Simulation summary

compound & space group & system & functional & remark & magnetic moment [μB per atom] & measured \\
\hline
(110) CrPt₅ surface & P4/mmm, No. 123 & slab thickness = 7.7 Å & HSE06 & - & 0.50 & - \\
L10 NiFe & P4/mmm & - & r²SCAN+rVV10 & - & 1.74 & NiFe (alloy, Fm-3m): saturation moment per atom = 1.64 μB (magnetic induction) \\
(101̄1) μ-Nb₇Fe₆ surface & - & slab thickness = 12.6 Å & N12 & - & 0.70 & - \\
(112̄0) ordered CrTa₀.₅Nb₀.₅C₂ surface & R3̄m, No. 166 & slab thickness = 4.6 Å & r2SCAN & - & 0.40 & - \\
Cd2CuP2O8 & P-1 & (001) surface, 19.5 Å film & r²SCAN+D3(BJ)-ATM & - & 0.08 & - \\
(112̄0) Pt₂PdNi₄ surface & R3m, No. 160 & slab thickness = 5.3 Å & r2SCAN & - & 0.67 & - \\
LaFe & R3̄m, No. 166 & - & PBEsol & - & 0.58 & - \\
(110) VWFe₂ surface & P4/mmm, No. 123 & slab thickness = 3.9 Å & PBEsol+SOC & doubtful & 0.23 & - \\
RuCo₂Ag & P3m1, No. 156 & - & LDA & - & 0.71 & - \\
Ta₂Nb₂C₃ & - & thin film exposing the (112̄0) face, thickness ≈ 8 Å, indices referred to the ordered cell, V substituted for the outermost Ta & r2SCAN & - & 0.19 & - \\
Rb₂TiF₅ & Immm, No. 71 & - & r2SCAN & - & 0.12 & - \\
V2Au3 & P4/nmm & - & HSE06 & doubtful: the cells may be in different spin or electronic states, so their differences needn't come from the stated change & 0.63 & - \\